Within MACE-MPA-0 (machine-learned potential), Si4 Ti1 W1 (Cmmm) is found to have a GH of 145.8 GPa, an aggregate Young's modulus Y (VRH) of 355.8 GPa, a Poisson's ratio (Voigt–Reuss–Hill average) of 0.220, a longitudinal sound velocity vl (polycrystalline) of 7.572 km/s, a shear sound speed (polycrystalline) of 4.535 km/s and a ΘD (elastic) of 628.5 K. GeSi7 (Amm2) (-1% biaxial strain in the (100) plane) was studied in PBE0 (remark: doubtful: the step to a band edge, which was taken from another method's bands, may not hold here), where its calculated lowest direct bandgap equals 1.766 eV. As measured, unstrained BaTiO3 (Pm-3m) has a volume of 12.87 Å³/atom (diffraction). cubic BaTiO3 (Pm-3m) (-3.6% uniaxial strain along [110]) was studied in PET-OMat-S (machine-learned potential), where its cell volume per atom equals 12.9 Å³/atom. Ag2CuAl (P3m1) (+1.6% uniaxial strain along [11-20]) was studied in PBEsol, where its unit cell dimension a equals 2.826 Å, its c-axis length equals 8.640 Å, its mass per unit volume equals 8.415 g/cm3, its average nearest-neighbor distance equals 2.618 Å, its min. Cu–1NN distance equals 2.518 Å and its longest Cu–X distance (X = first-shell neighbor) equals 2.875 Å. Within PBE, ordered Ge₀.₅Si₂.₅N₄ (Pm) (-1.2% (001) biaxial strain) is found to have a me* of 0.47 mₑ. In the lab, unstrained S (cycloheptasulfur (S7)) shows a density of 2.09 g/cm³ (single crystal, 193 K). sulfur (P3₂21) (+0.75% (0001) biaxial strain) was studied in r²SCAN+D3(BJ), where its unit cell dimension a equals 7.593 Å, its c-axis length equals 4.354 Å, its mass per unit volume equals 2.204 g/cm3, its average nearest-neighbor distance equals 2.056 Å, its min. S–1NN distance equals 2.053 Å and its longest S–X distance (X = first-shell neighbor) equals 2.062 Å. Cu1 Mo3 Ta1 W1 (R3m) was studied in EAM (force field) (remark: without LO-TO splitting), where its highest phonon wavenumber at q = 0 (without LO–TO splitting) equals 360 cm^-1. Within PBE+D3(BJ), ordered HfS₁.₅Se₀.₅ (P3m1) (P = 2 GPa) is found to have a volumetric strain of -4.618 %. Measurements on Mg0.5Zn0.5O (alloy, P63mc) find a band gap of 4.5 eV (film). Within GW (G₀W₀@PBE), ordered Mg₀.₅Zn₀.₅O (P3m1) is found to have a calculated lowest direct bandgap of 3.495 eV. Within PBE, La1 O8 Ta2 Y1 (C2) (-0.8% (100) biaxial strain) is found to have a calculated bandgap energy of 3.98 eV. ordered Cd₀.₅Hg₀.₅S₀.₅Se₀.₅ (P3m1) (uniaxially strained by +1.6% along [0001]) was studied in r2SCAN, where its lowest ω_opt(Γ) (< 0 if imaginary) equals 26.46 cm^-1. A 2D slab of gallium(II) sulfide (fixed GaSe cell) was studied in PW91 (remark: without LO-TO splitting), where its highest phonon wavenumber at q = 0 (without LO–TO splitting) equals 324 cm^-1. boron phosphide (P6₃/mmc) was studied in LDA (remark: doubtful: it includes the strain energy of another functional's geometry), where its ΔE relative to the ZB phase equals 478.7 meV per atom. TaWAl10 (P312) was studied in EAM (force field) (remark: without LO-TO splitting), where its highest phonon wavenumber at q = 0 (without LO–TO splitting) equals 285 cm^-1. Within SCAN, ordered Li₄Ba₀.₅Sr₀.₅B₂O₆ (Cmmm) (remark: doubtful: it includes the strain energy of another functional's geometry) is found to have a heat of formation of -2.64 eV per atom. Hf3 Mo1 N4 (R3̄m) (P = 1.5 GPa) was studied in r²SCAN+D3(BJ), where its near-Fermi-level density of states (DOS, window half-width ≈ 0.2 eV) equals 0.398 states/eV per atom. Within LDA, O6 Ti3 V1 (R3) (remark: doubtful) is found to have a near-Fermi-level density of states (DOS, window half-width ≈ 0.2 eV) of 0.338 states/eV per atom and a DOS spin polarization near EF of -6.70 %. Within LDA, Li1 Sc1 Te4 (P2₁/c) (shear strain of +1.5% between the [010] and [001] directions) is found to have a total energy per atom referenced to zero strain of 0.269 meV per atom and a shearing stress (τ) of 0.234 GPa. Within r²SCAN+SOC, potassium orthovanadate (I4̄2m) (remark: doubtful) is found to have a hole effective mass (harmonic mean over directions) of 5.616 mₑ. Within PBE, ordered Cd₀.₅Hg₀.₅S (P4̄m2) is found to have a cell volume per atom of 26.4 Å³/atom. Within revTPSS, Cu6 Ta1 Ti1 (Pmm2) is found to have a calculated bandgap energy of 0.00 eV. A 2D slab of O4 Ti1 V1 (+1.6% equibiaxial in-plane strain) was studied in PBE, where its work function equals 6.33 eV. As measured, CuGaSe2 (I-42d) has a volume of 21.76 Å³/atom (293 K, diffraction). Within CHGNet 0.3.0 (machine-learned potential), chalcopyrite copper gallium diselenide is found to have a cell volume per atom of 22.6 Å³/atom. Within PBEsol, Co1 Fe1 Mn2 Ni12 (I4/mmm) is found to have a near-Fermi-level density of states (DOS, window half-width ≈ 0.4 eV) of 1.060 states/eV per atom, a DOS spin polarization near EF of -34.56 % and a max. atomic spin moment ms of 3.215 μB.